{"compound": "MoO3", "space_group": "Cmcm", "system": "ε_[010] = -0.5%, uniaxial", "method": "rev-vdW-DF2", "remark": "doubtful: the gap is so narrow that the bands may be crossed or inverted", "calculated band gap [eV]": 0.1, "measured": "unstrained MoO3 (orthorhombic layered, Pnma): band gap 3.0 eV"}
{"compound": "CrSCl", "space_group": "P3m1", "system": "6 GPa", "method": "HLE17", "magnetic moment [μB per atom]": 1.0}
{"compound": "NiCo3Ru3", "space_group": "I4mm", "method": "HSE06", "remark": "doubtful: the run may have ended in a false, metastable or unconverged electronic or spin state", "density of states within about 0.2 eV of the Fermi level [states/eV per atom]": 0.420, "spin polarisation near the Fermi level [%]": -26.57, "largest spin moment on one atom [μB]": 2.177}
{"compound": "Ga2NiCo4Ru", "space_group": "R-3m", "method": "SevenNet-l3i5 (machine-learned potential)", "formation energy [eV per atom]": -0.1}
{"compound": "fergusonite NbYO4", "system": "+2.25% [100]/[010] shear strain", "method": "GLLB-SC", "calculated band gap [eV]": 6.3, "measured": "unstrained NbYO4 (monoclinic fergusonite, C2/c): band gap 4.56 eV (powder, 300 K, diffuse reflectance)"}
{"compound": "Mo2AgScO8", "space_group": "P-3m1", "method": "AM05", "remark": "doubtful", "hole mass (harmonic mean over directions) [m_e]": 8.708}
{"compound": "Bi2CoBa", "space_group": "Cmcm", "system": "FM", "method": "N12", "calculated band gap [eV]": 0.0}
{"compound": "Mg2Ge3ZnS6", "space_group": "P2/m", "method": "r2SCAN+D3(BJ)", "density of states within about 0.4 eV of the Fermi level [states/eV per atom]": 0.038}